Calculated properties

crystal  space group  case  theory  remark  result  measured
ZnSe  P4/nmm  sheet, 1 layer  HSE06@PBE  -  computed bandgap energy 3.38 eV  bulk ZnSe (F-43m): band gap = 2.58 eV (298 K)
TiS₂  P3̄m1  -  rVV10  -  D(E) averaged from about 0.2 eV below to about 0.2 eV above EF 0.175 states/eV per atom; mean Fermi speed 3.294 10⁵ m/s  -
rhombohedral GeSe  -  2D slab, 2 layers  DFT-HSE06  doubtful  ionization energy 5.85 eV  GeSe (orthorhombic (GeS-type, Pnma)): ionisation energy = 5.47 eV (photoemission)
CoPdSi₄  P4/mmm  -  DFT-PBE  -  unit-cell edge length a 3.811 Å; unit cell dimension c 5.951 Å  -
MoCr₂B₁₂  Immm  -  DFT-PBEsol  -  mean nearest-neighbour (NN) distance of molybdenum for a coordination number of 12 2.231 Å  -
alpha-SnO  P4/nmm  sheet, 1 layer  optB88-vdW  -  conduction band minimum below the vacuum level 2.46 eV  SnO (P4/nmm): electron affinity = 3.8 eV (printed film about 4 nm thick, UPS)
Al₂InPAs₂  Imm2  (100) surface, 8.2 Å film  rSCAN  doubtful: it includes the strain energy of another functional's geometry  E_surf 0.77 J/m2  -
SnTiO₄  Cmmm  -  DFT-PBEsol  -  unit-cell edge length a 6.633 Å; unit cell dimension b 6.652 Å; unit cell dimension c 3.071 Å; mass per unit volume 5.651 g/cm^3; average nearest-neighbor distance 1.980 Å; minimum nearest-neighbour distance 1.963 Å  -
CoPtSi4  R-3m  (11-20) surface, 5.9 Å film  DFT-PBE  -  D(E) averaged from about 0.2 eV below to about 0.2 eV above EF 0.483 states/eV per atom  -
Al₄In₃Sr₁₁  Fm3̄m  In_Sr⁰ (6-fold site), 36-atom cell  WC  -  D(E) averaged from about 0.4 eV below to about 0.4 eV above EF 0.694 states/eV per atom  -
alumotantite (TaAlO₄)  -  -  DFT-r2SCAN  -  E_f -3.21 eV per atom  -
CrSBr  Pmmn  2D slab, 1 layer  MS2  -  net magnetic moment μ 1.00 μB per atom  -
AlB₃P₄  P4̄3m  -  DFT-r2SCAN  -  volume 13.9 A^3/atom  -
fluorite CaF₂  -  -  PET-MAD-S 1.6 (machine-learned potential)  -  volume 13.5 A^3/atom  volume = 13.59 Å³/atom (diffraction)
FeNiB  Fmmm  (110) surface, 7.1 Å film  DFT-PBEsol  -  E_vac − EF 4.64 eV  -
Ga₂Tl₂SeTe₃  Cmcm  -  DFT-PBE  -  volume 31.3 A^3/atom  -
PtMnTe₂  P3̄m1  (101̄0) surface, 11.1 Å film  DFT-PBE  -  E_vac − EF 4.72 eV  -
TiS  P6₃/mmc  (101̄0) surface, 11.3 Å film  DFT-PBE  -  E_surf 1.03 J/m2  -
ZrSi₅C₆  R3  V_C⁰ (site 4 of 4), 24-atom cell, from the pure elements  DFT-PBEsol  doubtful: it includes the strain energy of another functional's geometry  E_f 3.73 eV  -
Ti₂ZrN₃  P3̄m1  -  DFT-r2SCAN  -  volume 10.4 A^3/atom  -
RuCoCu2  P3m1  (11-20) surface, 3.9 Å film  DFT-PBEsol  -  E_vac − EF 4.47 eV  -
GeSi₃C₃Sn  R3m  (112̄0) surface, 5.0 Å film  DFT (LDA)  -  D(E) averaged from about 0.2 eV below to about 0.2 eV above EF 0.289 states/eV per atom  -
RhFe  -  film with its surfaces parallel to the (110) planes, about 10 Å thick, with Mn for the outermost Fe  DFT-PBE  -  D(E) averaged from about 0.2 eV below to about 0.2 eV above EF 0.968 states/eV per atom; near-EF spin polarization -25.72 %; largest on-site spin moment 3.768 Bohr magnetons  -
HfSnS2Te2  -  sheet  DFT-PBE  doubtful  E_vac − EF 5.58 eV  -
Al₃P₂As  P3m1  Ge_Al (next to 4 P), 1 in 12  DFT-PBE  doubtful: it includes the strain energy of another functional's geometry  ΔE_sub 1.86 eV  -
Sb2Y3Al3N8  Pm  -  PET-OMat-S+D3(BJ) (machine-learned potential)  -  E_f -1.02 eV per atom  -
AlNb₂C MAX phase  -  Mo_Nb, 1 in 16  DFT-r2SCAN  -  unit-cell edge length a 3.101 Å; unit cell dimension c 13.90 Å; average nearest-neighbor distance at the 3-coordinate dopant site 2.152 Å; ΔV/V (per-atom volumes) -0.597 %  -
ordered Sb₂S₁.₅Te₁.₅  -  Pb_Sb (site 2 of 2) in a sheet, 1 in 8  DFT-PBE  -  unit-cell edge length a 4.144 Å; unit cell dimension b 7.196 Å; thickness excluding van der Waals radii 7.270 Å; average nearest-neighbor distance at the 6-coordinate dopant site 3.114 Å; relative change in area per atom 1.773 %  -
GaInCdO₄  Imma  V_In⁰, 28-atom cell, from the pure elements  DFT-PBE  -  E_f 7.98 eV  -
In₄AsSb₂P  Pm  -  DFT-PBE  -  volume 32.2 A^3/atom  -
Ga4PAs3  R3m  Bi substituting for As (site 1 of 3), 1 in 12  DFT-PBEsol  -  unit-cell edge length a 3.994 Å; unit cell dimension c 39.08 Å; average nearest-neighbor distance at the 4-coordinate dopant site 2.609 Å; ΔV/V (per-atom volumes) 2.227 %  -
Al2CTe  R3m  (11-20) surface, 12.7 Å film  DFT-PBEsol  -  conduction band minimum below the vacuum level 4.12 eV  -